Formula, Symmetry, Functional, Remark, Volume [Å³/atom], lab value
indium(I) iodide, Cmcm, LDA, -, 33.0, volume 37.20 Å³/atom (diffraction)
nickel orthotellurate, R3, vdW-DF2, -, 11.4, "volume 10.37 Å³/atom (292 K, diffraction)"
lithium barium fluoride, Pm-3m, r²SCAN+D4, -, 12.5, -
auricupride (Cu3Au), -, HSE, -, 13.4, volume 13.08 Å³/atom (diffraction)
Cr5Ge3, I4/mcm, "PET-OMat (a learned potential that was trained on PBE), at its own relaxed structure and not DFT's", -, 13.2, -
spinel tin nitride, -, MS2, -, 13.4, -
La4FeSb2S10, Pbcm, PBE0, -, 22.6, "volume 22.43 Å³/atom (293 K, diffraction)"
LuPd3, Pm-3m, OFR2, -, 16.3, volume 16.43 Å³/atom (diffraction)
rhombohedral cesium germanium bromide, -, LAK, -, 37.6, -
C15 ZrMo2, -, BEEF-vdW, -, 18.4, volume 18.20 Å³/atom (diffraction)
tetragonal sodium borohydride, P4_2/nmc, revTPSS, -, 9.1, -
spinel ZnGa2O4, Fd-3m, optB88-vdW, -, 10.7, -
paraelectric cesium dihydrogen phosphate, -, optB88-vdW, -, 14.3, volume 14.67 Å³/atom (diffraction)
potassium tungstate, C2/m, optB88-vdW, -, 18.2, volume 18.36 Å³/atom (diffraction)
LaPdBi, F-43m, HSE06+D3, -, 25.9, -
D023 hafnium trialuminide, -, BEEF-vdW, -, 17.1, -
zinc bromide, I4_1/acd, r²SCAN+rVV10, -, 28.6, volume 29.42 Å³/atom (diffraction)
AgPd(IO3)3, P-1, B3LYP, it relaxed far from the starting structure, 18.3, "volume 15.61 Å³/atom (173 K, diffraction)"
orthorhombic zinc monoarsenide, -, r²SCAN, -, 19.4, "volume 19.46 Å³/atom (100 K, diffraction)"
ytterbium(II) chloride, Pbca, GGA-PBE, -, 25.8, volume 25.61 Å³/atom (diffraction)
cobalt triphosphide skutterudite, -, "r²SCAN, at 300 K with vibrations", -, 14.3, volume 14.33 Å³/atom (diffraction)
orthorhombic LuFeO3, Pnma, AM05, -, 10.8, volume 10.94 Å³/atom (diffraction)
K4Ge(P2S6)2, C2/c, BEEF-vdW, -, 28.4, "volume 25.91 Å³/atom (293 K, diffraction)"
hexagonal lutetium manganite, P6_3cm, revPBE, -, 12.4, "volume 11.96 Å³/atom (293 K, diffraction)"